Sc3HfAl2C2 (P3m1)
functional: DFT-PBEsol
remark: without LO-TO splitting
highest phonon wavenumber at q = 0 (without LO–TO splitting): 548 cm^-1

MgIn2SeS3 (P1), +2.4% [100] uniaxial strain
functional: DFT-r2SCAN
lattice constant a: 5.827 Å
lattice constant b: 5.686 Å
c lattice constant: 6.875 Å
ρ: 3.833 g/cm³
mean NN distance: 2.485 Å
shortest S–X distance (X in the first shell): 2.462 Å

Sc5Rh (C2/m)
functional: PET-MAD-S 1.6 (machine-learned potential)
remark: without LO-TO splitting
highest phonon wavenumber at q = 0 (without LO–TO splitting): 247 cm^-1

A15 V3Sn, -1.5% [110] uniaxial strain
functional: GAM
average volume per atom: 15.2 Å3/atom
measured: unstrained V3Sn (Pm-3n): volume 15.39 Å³/atom (diffraction)

PbGe4C (I-4m2), at 3 GPa
functional: DFT (LDA)
remark: without LO-TO splitting
highest phonon wavenumber at q = 0 (without LO–TO splitting): 490 cm^-1

orthorhombic copper monotelluride
functional: r²SCAN+D3(BJ)
lattice constant a: 3.204 Å
lattice constant b: 3.974 Å
c lattice constant: 7.043 Å
ρ: 7.078 g/cm³
mean NN distance: 2.582 Å
shortest Te–X distance (X in the first shell): 2.582 Å
measured: a = 3.15 Å (powder X-ray diffraction, on the paper's own axes), density 7.09 g/cm³ (orthorhombic, 298 K)

LaPdAuZn (R3m)
functional: SevenNet-l3i5 (machine-learned potential)
c44: 22.00 GPa
ν (Hill average): 0.387
longitudinal wave velocity of the polycrystalline aggregate: 3.359 km s⁻¹
S-wave velocity of the polycrystalline material: 1.442 km s⁻¹
Debye temperature derived from elastic moduli: 173.7 K

Sr2Ca2AsS2Cl (Imm2)
functional: DFT-r2SCAN
average volume per atom: 26.7 Å3/atom

ordered ZnS0.6Te0.4 (C2), -3% [010] uniaxial strain
functional: Stillinger-Weber (force field)
average volume per atom: 23.2 Å3/atom

CsNaLi2Sn2S4 (Cm)
functional: MACE-MPA-0 (machine-learned potential)
bulk modulus B_0: 14 GPa

PbTe2 (I4/mcm)
functional: DFT-PBEsol
average volume per atom: 32.0 Å3/atom

BaZn2PtAu (I4mm)
functional: r²SCAN+SOC
formation energy: -0.61 eV/atom

Ba2AgAuO4 (C2/m)
functional: DFT-PBEsol
lattice constant a: 7.578 Å
lattice constant b: 9.664 Å
c lattice constant: 3.797 Å
ρ: 7.687 g/cm³
mean NN distance: 2.190 Å
interaxial angle β in the conventional cell: 90.79 deg

CsRb2LaI6 (R3)
functional: evGW@r²SCAN
computed smallest valence-to-conduction band gap at the same k-point: 6.766 eV

CsRbHOCl (P1)
functional: DFT (LDA)
remark: doubtful: it includes the strain energy of another functional's geometry
formation energy: -1.75 eV/atom

AgSnGaF6 (P312)
functional: DFT-HSE06
computed smallest valence-to-conduction band gap at the same k-point: 4.672 eV
harmonic mean of the directional hole effective masses: 1.476 m_0

Al3GaN2AsSb (Pmm2)
functional: DFT-PBEsol
average volume per atom: 17.7 Å3/atom

WPt2Al (P4/mmm), cell parameters taken from WRh2Al
functional: TM
average DOS within approximately ±0.2 eV of the Fermi level: 0.696 states/eV per atom
mean Fermi speed: 3.981 10⁵ m/s

TiTa2Sb (Ama2)
functional: DFT-r2SCAN
ρ: 12.22 g/cm³
mean NN distance: 2.686 Å
lattice constant a: 5.284 Å
lattice constant b: 7.377 Å
c lattice constant: 7.410 Å
mean Ta-site bond distance (CN = 14): 3.047 Å

ordered Sn0.5Ge0.5 (P-6m2)
functional: DFT (LDA)
average volume per atom: 28.1 Å3/atom

MgLaAgIn (F-43m)
functional: DFT-PBEsol
average DOS within approximately ±0.2 eV of the Fermi level: 0.435 states/eV per atom
mean Fermi speed: 6.368 10⁵ m/s
modulus of rigidity (Hill average): 20.86 GPa
VRH Young's modulus: 56.12 GPa
c11: 80.28 GPa
c12: 50.46 GPa

VNi6Bi (P4/mmm), -2% isotropic strain within the (001) plane
functional: DFT-r2SCAN
E(ε) − E(0): 7.580 meV/atom
mean in-plane stress σ_∥ (positive = tensile): -5.380 GPa

zirconium disulfide (Fd-3m)
functional: DFT-r2SCAN
remark: without LO-TO splitting
highest phonon wavenumber at q = 0 (without LO–TO splitting): 330 cm^-1
measured: ZrS2 (P-3m1): highest zone-centre phonon 335 cm⁻¹ (Raman at room temperature)

CdZn4S4Se (Imm2)
functional: DFT-PBEsol
m_e*: 0.14 m_0